DFT results

Calculations on a neutral N interstitial in Sc2InAlN4 (space group R-3m) (32-atom cell) with DFT-PBEsol yield a computed maximum gap around the Fermi energy of 0.210 eV and a computed gap between the highest occupied and lowest unoccupied levels of 0.000 eV. With DFT-r2SCAN, we obtain for substitutional C on the N site (site 6 of 8) in GeSi5N8 (space group No. 6) (1 in 16) a computed maximum gap around the Fermi energy of 2.959 eV and a computed gap between the highest occupied and lowest unoccupied levels of 1.145 eV. With r2SCANh, we obtain for a neutral Ge monovacancy in Ge3Si3N8 (space group No. 146) (28-atom cell) a computed maximum gap around the Fermi energy of 1.837 eV, a computed gap between the highest occupied and lowest unoccupied levels of 1.371 eV, a M_tot per cell of 4 μ_B and a largest single-site spin moment (m_max) of 0.590 μ_B. With DFT-PBEsol, we obtain for substitutional Ge on the Al site in Cs2AgAlCl6 (space group No. 225) (1 in 4) a computed maximum gap around the Fermi energy of 2.069 eV and a computed gap between the highest occupied and lowest unoccupied levels of 0.000 eV. Calculations on Pb2ZnO3 (space group No. 99) with DFT (LDA) yield a computed maximum gap around the Fermi energy of 1.466 eV and a computed gap between the highest occupied and lowest unoccupied levels of 1.466 eV. Calculations on neutral antisite Te on the Se sublattice in a sheet of SbInSeTe2 (35-atom cell) with DFT-r2SCAN yield a computed maximum gap around the Fermi energy of 0.649 eV and a computed gap between the highest occupied and lowest unoccupied levels of 0.649 eV. Calculations on substitutional Re on the Mo site (site 2 of 2) in WMoS2Se2 (space group No. 6) (25% Re) with DFT (LDA) yield a computed maximum gap around the Fermi energy of 0.551 eV and a computed gap between the highest occupied and lowest unoccupied levels of 0.000 eV. In experiments on WMoS2Se2 (alloy, P63/mmc), the optical gap is 1.74 eV (nanostructure, UV-Vis absorbance). Calculations on a sheet of CdH2O2 with DFT (LDA) yield a computed maximum gap around the Fermi energy of 2.190 eV and a computed gap between the highest occupied and lowest unoccupied levels of 2.190 eV. Calculations on CaCl2-type TiO2 (space group Pnnm) (under -1.5% of biaxial strain in the (100) plane) with HSEsol yield a computed maximum gap around the Fermi energy of 3.370 eV and a computed gap between the highest occupied and lowest unoccupied levels of 3.370 eV. Measurements on unstrained TiO2 (anatase, I41/amd) find a band gap of 3.2 eV. With HSE06@PBE, we obtain for substitutional In on the Pb site (5-fold site) in lanarkite (Pb2SO5) (25% In) a computed maximum gap around the Fermi energy of 1.217 eV, a computed gap between the highest occupied and lowest unoccupied levels of 1.177 eV, a M_tot per cell of 1 μ_B and a largest single-site spin moment (m_max) of 0.285 μ_B. Calculations on Hg substituting for In in In2GaAlO6 (space group P-6m2) (1 in 6) with r2SCAN0 yield a computed maximum gap around the Fermi energy of 2.513 eV, a computed gap between the highest occupied and lowest unoccupied levels of 0.000 eV, a M_tot per cell of 1 μ_B and a largest single-site spin moment (m_max) of 0.130 μ_B. With DFT-PBE, we obtain for neutral antisite Si on the Ge sublattice in GeSi2N4 (space group No. 9) (28-atom cell) a computed maximum gap around the Fermi energy of 3.244 eV and a computed gap between the highest occupied and lowest unoccupied levels of 3.244 eV. With HSE06@PBE, we obtain for substitutional C on the N site (site 4 of 4) in alpha-Si3N4 (1 in 16) a computed maximum gap around the Fermi energy of 3.204 eV, a computed gap between the highest occupied and lowest unoccupied levels of 2.528 eV, a M_tot per cell of 1 μ_B and a largest single-site spin moment (m_max) of 0.229 μ_B. When undoped Si3N4 (P31c) is measured, the optical gap is 5.6 eV (powder, diffuse reflectance edge). Calculations on LiGaMo2O8 (space group No. 2) with HSE06@PBE yield a computed maximum gap around the Fermi energy of 5.175 eV and a computed gap between the highest occupied and lowest unoccupied levels of 5.175 eV. With DFT-HSE06, we obtain for neutral antisite Al on the In sublattice in Y2AlInN4 (space group No. 160) (32-atom cell) a computed maximum gap around the Fermi energy of 1.965 eV and a computed gap between the highest occupied and lowest unoccupied levels of 1.965 eV. Calculations on a sheet of W2MoS6 with DFT-PBEsol yield a computed maximum gap around the Fermi energy of 1.852 eV and a computed gap between the highest occupied and lowest unoccupied levels of 1.852 eV.